{"formula": "VO2", "case": "film with its surfaces parallel to the (100) planes, ~9 Å thick, outermost O replaced by Se", "xc": "AM05", "magnetic moment [μB/atom]": 0.35}
{"formula": "rhombohedral CrBr3", "case": "2D sheet, 1L nanosheet", "xc": "HSEsol", "magnetic moment [μB/atom]": 0.75}
{"formula": "orthorhombic Ga2Co2ZnMn3N2", "sg": "Fmmm", "xc": "PBEsol", "magnetic moment [μB/atom]": 0.45}
{"formula": "CuAl", "case": "film with its surfaces parallel to the (100) planes, ~11 Å thick, outermost Al replaced by Ti", "xc": "r²SCAN", "magnetic moment [μB/atom]": 0.33}
{"formula": "MnFeCl4", "sg": "C2/m", "xc": "rev-vdW-DF2", "magnetic moment [μB/atom]": 1.50}
{"formula": "rhombohedral Fe7NbTa5", "sg": "R3m", "xc": "PBEsol", "magnetic moment [μB/atom]": 0.61}
{"formula": "CoFe", "case": "(001) film, about 8 Å thick ({110} on the underlying cubic axes)", "xc": "r²SCAN", "magnetic moment [μB/atom]": 2.32}
{"formula": "orthorhombic Cu2CoTi", "sg": "Pmmm", "xc": "PBEsol", "magnetic moment [μB/atom]": 0.09}
{"formula": "VSn2MoO8", "sg": "Imm2", "xc": "LDA", "magnetic moment [μB/atom]": 0.20}
{"formula": "(110) CsCl-type RhFe surface", "case": "10.5 Å thick film", "xc": "PW91", "magnetic moment [μB/atom]": 2.11}
{"formula": "L12 Pt3Mn", "measured": "saturation moment per atom = 1.03 μB (Cu3Au type, 77 K)", "xc": "PBEsol", "magnetic moment [μB/atom]": 1.06}
{"formula": "(100) tetragonal CoSbO4 surface", "sg": "I-4m2", "case": "5.9 Å thick film", "xc": "PBE", "remark": "doubtful", "magnetic moment [μB/atom]": 0.43}
{"formula": "(100) monoclinic Fe5Mn surface", "sg": "C2/m", "case": "13.6 Å thick film", "xc": "PBEsol", "magnetic moment [μB/atom]": 1.95}
{"formula": "GdNi5", "sg": "P6/mmm", "measured": "saturation moment per atom = 1.033 μB", "xc": "rSCAN", "magnetic moment [μB/atom]": 1.47}
{"formula": "KTiSe2", "sg": "R3m", "case": "(11-20) surface, 5.6 Å film", "xc": "PBEsol", "magnetic moment [μB/atom]": 0.04}
{"formula": "(10-10) trigonal Fe2Mn surface", "sg": "P-3m1", "case": "13.6 Å thick film", "xc": "PBEsol", "magnetic moment [μB/atom]": 1.83}